Calculated properties

compound & space group & case & experimental value & functional & remark & result \\
\hline
NiFe & P-6m2 & -0.8% uniaxial strain along [1-100] & unstrained Fe0.5Ni0.5 (alloy, Fm-3m): saturation moment per atom = 1.69 μB (experimental value quoted from Swartzendruber et al.) & DFT (PBEsol) & - & total magnetic moment per atom 1.56 μB/atom \\
Cr2Nb2C3 & I4/mmm & - & - & r2SCAN meta-GGA & - & total magnetic moment per atom 0.46 μB/atom \\
tetragonal Bi2O2Se & No. 139 & -1.5% uniaxial strain along [001] & - & DFT (PBEsol) & - & total energy per atom referenced to zero strain 1.401 meV per atom; uniaxial tensile stress (negative in compression) -1.614 GPa \\
rhombohedral MoTa4C5 & No. 166 & - & - & PET-MAD-S 1.6 (machine-learned potential) & - & G_VRH 140.3 GPa; Hill Young's modulus EH 357.5 GPa; elastic stiffness constant C11 440.1 GPa; elastic stiffness constant C12 150.4 GPa; elastic stiffness constant C13 202.0 GPa; elastic stiffness constant C33 383.5 GPa \\
monoclinic AlGa5P3As3 & No. 8 & +1% uniaxial strain along [100] & - & DFT (PBEsol) & - & electron effective mass m* 0.10 m0 \\
trigonal Mg3HgS4 & No. 156 & - & - & DFT (PBE) & - & calculated direct gap Eg,dir 1.274 eV \\
monoclinic PbGeSiS6 & No. 3 & - & - & SevenNet-l3i5 (machine-learned potential) & without LO-TO splitting & highest-frequency Γ mode without LO–TO splitting 512 cm^-1 \\
trigonal TiHfS4 & No. 164 & - & - & DFT-LDA & - & elastic stiffness constant C44 16.89 GPa; Poisson's ratio (Voigt–Reuss–Hill average) 0.197 \\
orthorhombic TiGeSi2O8 & No. 71 & -2% biaxial strain in the (100) plane & - & rSCAN & doubtful: the result may have an error that comes from the set-up or the analysis & mean in-plane stress (negative in compression) -9.989 GPa \\
hexagonal La2O3 & P-3m1 & - & static permittivity = 30 (hexagonal) & PBE+D3(BJ)-ATM & - & low-frequency dielectric constant 27.6 \\
BN & - & sheet, +3% biaxial strain in its plane & - & DFT (PBE) & - & ⟨dNN⟩ 1.493 Å; distance between the outermost atomic planes 0.000 Å; minimum distance from N to its nearest neighbors 1.493 Å; longest center-to-vertex distance in the N coordination polyhedron 1.493 Å \\
tetragonal NbAlPb2O6 & No. 123 & - & - & SevenNet-0 (machine-learned potential) & - & elastic stiffness constant C44 87.72 GPa; Poisson's ratio (Voigt–Reuss–Hill average) 0.281; polycrystalline P-wave velocity 5.865 km s⁻¹; transverse acoustic velocity vT in polycrystalline form 3.236 km s⁻¹; Debye temperature (elastic) 460.4 K \\
orthorhombic WTa2Ge6 & No. 21 & - & - & RPBE & - & volume per atom 16.6 Å^3/atom \\
trigonal FePb2Se2Te & No. 156 & - & - & vdW-DF-cx & - & enthalpy of formation -0.20 eV atom⁻¹ \\
orthorhombic MoW2Si6 & No. 21 & -1.2% biaxial strain in the (010) plane & - & PET-OMat-S (machine-learned potential) & - & total energy per atom referenced to zero strain 5.782 meV per atom; mean in-plane stress (negative in compression) -5.718 GPa \\
monoclinic SiO2 & No. 15 & -2.25% uniaxial strain along [100], other dimensions held & - & r2SCAN meta-GGA & - & ⟨dNN⟩ 1.606 Å; minimum distance from O to its nearest neighbors 1.601 Å; longest center-to-vertex distance in the O coordination polyhedron 1.617 Å \\
tetragonal Al2GaPAs2 & No. 119 & - & - & PBE+D3 & - & volume per atom 22.4 Å^3/atom \\
monoclinic Co3Fe5 & No. 12 & -1.2% biaxial strain in the (001) plane & - & DFT (PBEsol) & doubtful & total energy per atom referenced to zero strain 4.404 meV per atom \\
pyrochlore La2Ti2O7 & Fd-3m & +1% biaxial strain in the (001) plane & - & DFT (PBEsol) & - & lowest optical phonon frequency at Γ (imaginary shown as negative) -118.9 cm^-1 \\
orthorhombic CdSSe4 & No. 31 & +1.6% uniaxial strain along [100] & - & MACE-MPA-0+D3(BJ) (machine-learned potential) & - & total energy per atom referenced to zero strain 0.871 meV per atom; uniaxial tensile stress (negative in compression) 0.556 GPa \\
cubic ThB12 & No. 225 & +2.4% biaxial strain in the (111) plane & - & DFT (PBEsol) & - & volume per atom 8.7 Å^3/atom \\
orthorhombic TiHfSr2O6 & No. 25 & +1% uniaxial strain along [010] & - & DFT (PBE) & doubtful & mh* (harmonic average over directions) 1.325 m0 \\
trigonal HgCdTe2 & No. 156 & - & - & PW91 & - & elastic stiffness constant C33 63.07 GPa; elastic stiffness constant C44 11.14 GPa; Poisson's ratio (Voigt–Reuss–Hill average) 0.344; polycrystalline P-wave velocity 2.933 km s⁻¹; transverse acoustic velocity vT in polycrystalline form 1.429 km s⁻¹; Debye temperature (elastic) 145.2 K \\
InSbSeTe2 & - & 2D sheet & - & WC & doubtful & ionization potential 5.46 eV \\